formula & space group & system & method & remark & calculated E_gap [eV] & experimental value \\
\hline
tetragonal silicon dioxide (SiO2) & I-42d, No. 122 & - & HISS & - & 8.8 & SiO2 (P3221): optical gap = 8.5 eV (the onset of absorption, not the exciton's peak, at 80 K, by optical absorption, on a single crystal) \\
tetragonal Pd3 Ti1 & I4/mmm, No. 139 & - & PBEsol & - & 0.0 & - \\
RbKNa2S2 & P4mm & - & HSE06 & - & 3.4 & - \\
cubic Hf1 Nb3 & Fm-3m, No. 225 & - & HSE06 & - & 0.0 & - \\
orthorhombic Al1 As2 In2 Sb1 & Imm2, No. 44 & - & BEEF-vdW & - & 0.0 & - \\
NbAlC & P4/nmm & - & HSE06 & - & 0.0 & - \\
trigonal Al1 In2 N3 & P3m1, No. 156 & -1.5% strain along [0001], no Poisson relaxation & N12 & - & 0.6 & - \\
rhombohedral Ga1 In3 S3 Se3 & R3, No. 146 & (0001) biaxial strain, ε∥ = -3%, ε⊥ = 0 & HSE06 & - & 0.7 & - \\
Be6Te5O & P31m & - & PBEsol & - & 1.3 & - \\
trigonal S2 Se4 Ti2 Zr1 & P3m1, No. 156 & lattice parameters set to ZrSn2S2Se4 values & rVV10 & doubtful: the gap is so narrow that the bands may be crossed or inverted & 0.1 & - \\
rutile-type tantalum(IV) oxide & - & - & LDA (VWN) & - & 0.0 & TaO2 (P42/mnm): band gap = 0.3 eV (film, spectroscopic ellipsometry) \\
cubic Te1 Ti3 & Pm-3m, No. 221 & - & HSE06 & - & 0.0 & - \\
V4CN & C2/m & - & revTPSS & - & 0.0 & - \\
trigonal Hf4 S6 Se4 Ti1 & P3m1, No. 156 & under uniaxial strain of -1% in the [1-100] direction & CAM-B3LYP & - & 3.4 & - \\
double perovskite strontium aluminum tantalate & Fm-3m, No. 225 & - & HSE06 & - & 5.3 & - \\
Ga2AlB2Sb5 & R3m & - & HSE06 & - & 0.2 & - \\
triclinic Al1 Ga3 In2 N6 & P1, No. 1 & - & PBE0 & - & 3.0 & - \\
tetragonal Hg1 Zr5 & P4/mmm, No. 123 & - & rev-vdW-DF2 & - & 0.0 & - \\
L12-ordered Fe3Pt & - & biaxially strained by +1.2% in the (110) plane & LDA & - & 0.0 & - \\
orthorhombic ordered Sc0.875Ga0.125N & Cmmm, No. 65 & - & HSE06 & - & 1.3 & - \\
rhombohedral Br1 H1 I1 La1 & R3m, No. 160 & pressurized to 1 GPa & HSE06+D3 & - & 4.3 & - \\
calcite-type zinc(II) carbonate & - & - & r²SCAN & - & 4.4 & - \\
tetragonal Pt1 Zn3 & P4/mmm, No. 123 & - & HISS & - & 0.0 & - \\
V5Ni & P2/m & - & HISS & - & 0.0 & - \\
monoclinic Hg1 Mg1 Te3 Zn1 & Cm, No. 8 & - & HISS & - & 2.0 & - \\
tetragonal Cu2 Ge2 Nd1 & I4/mmm, No. 139 & - & HSE06 & - & 0.0 & - \\
orthorhombic Mn1 Pd5 & Cmmm, No. 65 & - & HSE03 & - & 0.0 & - \\
monoclinic Mg1 S2 Te2 Zn3 & C2, No. 5 & +1.6% strain along [100], no Poisson relaxation & mBEEF & - & 2.2 & - \\
trigonal S1 Te1 V1 & P3m1, No. 156 & - & r²SCAN & - & 0.0 & - \\
rhombohedral Pt3 Ru2 & R-3m, No. 166 & - & optB86b-vdW & - & 0.0 & - \\
tetragonal Ba1 Ca1 La1 Nb1 O6 & I-4, No. 82 & - & BEEF-vdW & - & 3.5 & - \\
MgGaAlSeS2Te & P1 & +1.6% biaxial strain in the (001) plane & HSE06 & - & 2.9 & - \\